First-principles data

Calculations on BeTe in F-43m (-1% uniaxial strain along [111]) with PW91 yield a directional harmonic mean hole mass ⟨1/m$_{h}$*⟩⁻¹ of 0.286 m_0, an elastic strain energy of 0.842 meV/atom and a uniaxial stress (+ tensile, − compressive) of -1.161 GPa.
With Stillinger-Weber (force field), we obtain for zinc-blende CdTe in F-43m (+1.5% biaxial strain in the (001) plane) a volume per atom of 34.5 Å³ per atom. When unstrained CdTe (F-43m) is measured, the volume is 34.01 Å³/atom (diffraction).